HSE06+D3 gives BeBr4Cs3H (C2/m) a theoretical band gap of 5.81 eV.

DFT (PBE) predicts that Ca6Li2N9 (P-3m1) has a volume of 14.5 Å³ per atom.

DFT (PBE) gives NbTiZr (P3m1) a density of 6.59 g/cm³, an energy above competing phases of 86 meV/atom, a cohesive energy of 6.07 eV/atom and a states at Fermi level of 1.35 per eV per atom.

r2SCAN meta-GGA gives BiF3 (Cmcm) a magnetic moment of 0.00 μB per atom.

HSE06 hybrid DFT gives SrTa2O6 (Pnma) a theoretical least direct gap of 4.84 eV, a density of 7.63 g/cm³ and an energy above competing phases of -27 meV/atom. Experiment gives it a band gap of 4.4 eV (orthorhombic).

r2SCAN meta-GGA predicts that Li2CoMnS4 (I-4) has a magnetic moment of 0.00 μB per atom.

r2SCAN+U gives CrLi2O3 (P-1) a volume of 9.7 Å³ per atom.

HSE06 hybrid DFT predicts that Mg3P2SnTe2 (P-4m2) has a theoretical least direct gap of 1.54 eV.

r2SCANh gives Cs4BiO3I (R3m) a formation energy of -1.30 eV per atom.

r2SCAN meta-GGA predicts that As4Be8Si (I-4m2) has a density of 3.60 g/cm³ and a cohesive energy of 3.64 eV/atom.

r2SCAN meta-GGA predicts that ZrTl3 (Pm-3m) has a density of 12.00 g/cm³, an energy above competing phases of 138 meV/atom, a cohesive energy of 2.92 eV/atom and a states at Fermi level of 0.45 per eV per atom.

r2SCAN meta-GGA predicts that Hf2SnO6 (P21/c) has a magnetic moment of 0.00 μB per atom.

r2SCAN+U+rVV10 predicts that F8MnSb (C2/c) has a density of 4.26 g/cm³ and an energy above competing phases of 40 meV/atom.

r2SCAN+D4 gives BrF4P (Cmcm) a volume of 18.2 Å³ per atom.

r2SCAN meta-GGA gives BaI4O12Pd (P1) a formation energy of -0.73 eV per atom.

r2SCAN+U predicts that AlCo2Fe3O8 (R3m) has a largest atomic moment of 3.96 μB, a magnetisation of 1.20 T and a lead of parallel spins over the best other order of -65 meV per magnetic atom. In the lab, CoAl0.5Fe1.5O4 (alloy, spinel, Fd-3m) shows an ordered moment of 3.81 μB (for Fe, 295 K, octahedral B site, neutron diffraction).

r2SCAN+rVV10 gives CuKSe4Ti2 (R-3m) a density of 5.20 g/cm³, an energy above competing phases of 105 meV/atom, a cohesive energy of 4.35 eV/atom and a states at Fermi level of 0.27 per eV per atom.

r2SCAN meta-GGA predicts that Pt6BeHg2 (P-3m1) has a magnetic moment of 0.00 μB per atom.

HSE06 hybrid DFT gives B2C (P4/mbm) a theoretical least direct gap of 3.05 eV, a density of 1.85 g/cm³ and an energy above competing phases of 172 meV/atom.

DFT (PBE) predicts that Tl2MnCl6 (Fm-3m) has a magnetic moment of 0.00 μB per atom.

HSE06 hybrid DFT predicts that Au2InBSe4 (C2/c) has a theoretical least direct gap of 1.24 eV.

r2SCAN meta-GGA gives Gd2NiSi2 (Amm2) a formation energy of -0.79 eV per atom.

DFT (PBE) gives Al3PdRe6 (P4/mmm) a volume of 14.7 Å³ per atom.

r2SCAN meta-GGA predicts that F7Pb2Y (C2/c) has an electronic permittivity by r2SCAN of 3.15.

DFT (PBE) predicts that MnOs2Si (Fm-3m) has a density of 14.69 g/cm³, an energy above competing phases of 23 meV/atom, a cohesive energy of 6.53 eV/atom and a states at Fermi level of 0.54 per eV per atom.

DFT (PBE) gives B3LaO6 (P21) a theoretical least direct gap of 4.74 eV.

r2SCAN meta-GGA gives Hg2Lu (P6/mmm) a shear modulus of 31 GPa and a Young's modulus of 83 GPa.

r2SCAN meta-GGA gives AuCd (Fm-3m) a density of 11.81 g/cm³, a cohesive energy of 2.32 eV/atom and a states at Fermi level of 0.322 per eV per atom. Experiment gives AuCd (trigonal, P31m) a density of 14.02 g/cm³ (298 K, X-ray density, X-ray diffraction).

r2SCAN meta-GGA gives GdNaS2 (R-3m) a volume of 23.2 Å³ per atom. As measured, it has a volume of 23.27 Å³/atom (diffraction).

HSEsol predicts that vacancy-ordered double perovskite Cl6Cs2Hf has a theoretical band gap of 5.53 eV. As measured, Cl6Cs2Hf (Fm-3m) has an optical gap of 5.6 eV (powder, photoluminescence excitation maximum of the intrinsic 375 nm emission).

r2SCAN+U predicts that V5F12 (P2) has a theoretical band gap of 0.25 eV.

r2SCAN meta-GGA gives Na2O12P4Sn (P4/n) a formation energy of -2.26 eV per atom.